[GGA-PBE] TiPdGe (titanium palladium germanide) in P-62m, (0001) biaxial strain, ε = -0.5%: lattice constant a = 6.616 Å, lattice constant c = 3.750 Å, density = 7.950 g/cm³, mean distance to the nearest neighbour = 2.576 Å, shortest distance from Pd to its first shell of neighbours = 2.489 Å, longest distance from Pd to its first shell of neighbours = 2.539 Å [experimental value: unstrained TiPdGe (P-62m): a = 6.603, c = 3.7 Å (X-ray diffraction)]
[r²SCAN] SnSi3O8 in C2/m, (010) biaxial strain, ε = -3%: lattice constant a = 8.303 Å, lattice constant b = 5.773 Å, lattice constant c = 4.216 Å, density = 5.441 g/cm³, mean distance to the nearest neighbour = 1.767 Å, shortest distance from Sn to its first shell of neighbours = 1.977 Å
[GGA-PBE] CdZn3S3Se in Cm, (001) biaxial strain, ε = +0.8%: lattice constant a = 14.89 Å, lattice constant b = 4.002 Å, lattice constant c = 6.883 Å, density = 4.445 g/cm³, mean distance to the nearest neighbour = 2.399 Å, shortest distance from Se to its first shell of neighbours = 2.492 Å
[GGA-PBE] La2RuAlO6 (lanthanum ruthenium aluminum oxide) in I4/m, uniaxial [001] strain of +2.4%: lattice constant a = 5.443 Å, lattice constant c = 8.071 Å, density = 6.969 g/cm³, mean distance to the nearest neighbour = 2.046 Å, shortest distance from La to its first shell of neighbours = 2.513 Å, longest distance from La to its first shell of neighbours = 2.722 Å
[GGA-PBEsol] Ni2GaAl in Fm-3m: lattice constant a = 5.732 Å, density = 7.550 g/cm³, mean distance to the nearest neighbour = 2.482 Å
[GGA-PBE] Ba2PbSnO6 (barium lead tin oxide) in P4/mmm, (001) biaxial strain, ε = -3%: lattice constant a = 4.146 Å, lattice constant c = 8.713 Å, density = 7.725 g/cm³, mean distance to the nearest neighbour = 2.249 Å, shortest distance from Sn to its first shell of neighbours = 2.073 Å, longest distance from Sn to its first shell of neighbours = 2.098 Å
[GGA-PBE] Mg2TiGeO6 in R3: lattice constant a = 5.067 Å, lattice constant c = 13.93 Å, density = 4.262 g/cm³, mean distance to the nearest neighbour = 1.923 Å
[rev-vdW-DF2] orthorhombic PdS2 in Pbca: lattice constant a = 5.515 Å, lattice constant b = 5.591 Å, lattice constant c = 7.361 Å, density = 4.991 g/cm³, mean distance to the nearest neighbour = 2.182 Å, shortest distance from S to its first shell of neighbours = 2.102 Å [experimental value: a = 5.46, b = 5.541, c = 7.531 Å (diffraction, on the paper's own axes), density = 4.71 g/cm³ (orthorhombic)]